Simulation summary

Compound  Symmetry  System  Method  Remark  Result  experiment
Ni2GeSi  Pmm2  (110) surface, 4.5 Å film  GGA-PBEsol  -  work function 4.9 eV  -
SnGeCr2Te6  -  sheet  revTPSS  doubtful: it includes the strain energy of another functional's geometry  energy of mixing from GeCrTe3 and SnCrTe3 as such sheets 3.525 meV/atom  -
demicheleite-(Br) (bismuth sulfobromide)  Pnma  Pb_Bi defect, on 1 of 8 sublattice sites  r2SCAN+rVV10  doubtful: it includes the strain energy of another functional's geometry  substitution energy 0.9 eV  -
C1 Hf2 O1  R-3m  -  r²SCAN  -  lattice constant a 3.246 Å; lattice constant c 16.05 Å  -
rhombohedral antimony  -  V_Sb^0 defect, periodic cell with 32 atoms  DFT-LDA  doubtful  density of states within about 0.4 eV of the Fermi level 0.323 states/eV per atom  -
WRu3O8  R-3  -  GGA-PBE  -  density of states within about 0.4 eV of the Fermi level 0.620 states/eV per atom  -
hexagonal-diamond Ge  P63/mmc  Al substituting for Ge, 1 in 36  SevenNet-l3i5+D3(BJ) (machine-learned potential)  -  substitution energy 0.3 eV  -
Cs2SnBr3I3  Fmm2  -  PBE0  -  theoretical band gap 1.9 eV  Cs2SnBr3I3 (cubic, Fm-3m): band gap 1.43 eV
Hf2TaNbC4  P2/m  -  GGA-PBE  -  density of states within about 0.4 eV of the Fermi level 0.281 states/eV per atom  -
nickel metavanadate (NiV2O6)  C2/m  -  DFT-LDA  doubtful  hole mass (harmonic mean over directions) 3.242 m_e  -
In  I4/mmm  (001) surface, 15.7 Å film  WC  -  density of states within about 0.2 eV of the Fermi level 0.497 states/eV per atom  -
Na2 O6 Ti1 W1  R3  -  GGA-PBE  -  lattice constant a 5.457 Å; lattice constant c 13.56 Å; density 5.322 g/cm³; mean distance to the nearest neighbour 1.973 Å; mean distance from Na to its 6 nearest neighbours 2.510 Å  -
CoCu3  Pm-3m  -  GGA-PBEsol  doubtful  density of states within about 0.4 eV of the Fermi level 1.044 states/eV per atom; spin polarisation near the Fermi level -69.85 %  -
B1 calcium selenide (1 1 0)  -  film thickness 4.2 Å  revTPSS  -  surface energy 0.7 J/m2  -
ZnTe  F-43m  -  r2SCAN0  -  theoretical band gap 3.4 eV  band gap 2.2 eV (cubic, 298 K)
Pb2SSe  Pmn21  (100) surface, 8.6 Å film  r²SCAN  doubtful: it includes the strain energy of another functional's geometry  surface energy 0.3 J/m2  -
Lu3GaO6  R-3  Pb substituting for Ga (site 2 of 2), 1 in 4  GGA-PBEsol  -  substitution energy 4.4 eV  -
Al2 As4 Ga3 P1  R3m  -  PBE+D3(BJ)  -  mean electron mass 0.07 m_e  -
MgAg2  Immm  Cu substituting for Mg, 1 in 9  DFT-LDA  -  density of states within about 0.4 eV of the Fermi level 0.279 states/eV per atom  -
2H-molybdenum ditelluride  P6_3/mmc  As_Te defect, on 1 of 16 sublattice sites  rev-vdW-DF2  doubtful  substitution energy 0.7 eV  -
rutile TiO2  P42/mnm  (100) surface, 6.9 Å film  GGA-PBE  -  ionization energy 7.8 eV  TiO2 (P42/mnm): ionisation energy 8 eV ((110) face)
Cu1 S4 Ti2  I4_1/amd  Al_Cu defect, on 1 of 4 sublattice sites  GFN1-xTB (tight binding)  -  density of states within about 0.4 eV of the Fermi level 1.186 states/eV per atom  -
C3 Ge2 Si1  Cm  H_i^0 defect, 36-atom cell, chemical potentials of the pure elements  r²SCAN  -  defect formation energy 2.1 eV  -
InYAl2N4  P-42m  neutral Y vacancy, 32-atom cell  GGA-PBEsol  -  net spin moment of the cell 3.001 μB; largest spin moment on one atom 0.427 μB  -
Mo1 S2 Te2 W1  Cm  -  PET-MAD-S 1.6+D3(BJ) (machine-learned potential)  -  volume 21 Å³/atom  -
Ru5Rh2  C2/m  (100) surface, 4.4 Å film  r2SCAN+SOC  doubtful: it includes the strain energy of another functional's geometry  surface energy 2.8 J/m2  -
WMoO6  P4cc  V substituting for Mo, 1 in 4  r²SCAN  doubtful  net spin moment of the cell 1 μB  -
gallium phosphide (GaP)  R-3m  F_i^0 defect, in the phosphorus-rich limit, using a cell of 28 atoms  GGA-PBEsol  -  defect formation energy -1.9 eV  -
K  -  (110) film, about 11 Å thick, with Pb for the outermost K  WC  -  density of states within about 0.2 eV of the Fermi level 1.372 states/eV per atom  -
Ti4CrFe2Ni  R3m  (11-20) surface, 6.3 Å film  PET-OMat-S (machine-learned potential)  -  surface energy 2.1 J/m2  -
potassium tetrachloropalladate(II) (K2PdCl4)  P4/mmm  -  PBE0@PBE  doubtful  theoretical widest gap near the Fermi level 3.754 eV  optical gap 1.83 eV (single crystal, 8 K, optical absorption)
Sr2N  R-3m  (11-20) surface, 5.7 Å film  DFT-LDA  -  density of states within about 0.2 eV of the Fermi level 0.618 states/eV per atom  -